| Crystal | Symmetry | Case | lab value | Theory | Calculated lowest direct bandgap [eV] |
|---|---|---|---|---|---|
| orthorhombic Ag3 Se4 Te1(110) surface | Pmn2₁, #31 | 11.0 Å thick | - | PBEsol | 0.361 |
| rhombohedral Cs5 Cu1 Sb2 | R3̄m, #166 | - | - | PBEsol | 1.274 |
| α-cristobalite GeO2 | P41212 | (100) surface, 5.0 Å film | bulk GeO2 (rutile, P42/mnm): band gap 4.68 eV (10 K, optical absorption) | HSE06 | 5.575 |
| MgCdTe2 | C2/m | (010) surface, 8.4 Å film | - | MS-B86bl | 0.575 |